Computed values

- monoclinic magnesium metasilicate [C2/m, #12]: DFT-PBEsol volume 10.0 Å³/atom; vs lab value: MgSiO3 (Pbca): volume = 10.42 Å³/atom (diffraction)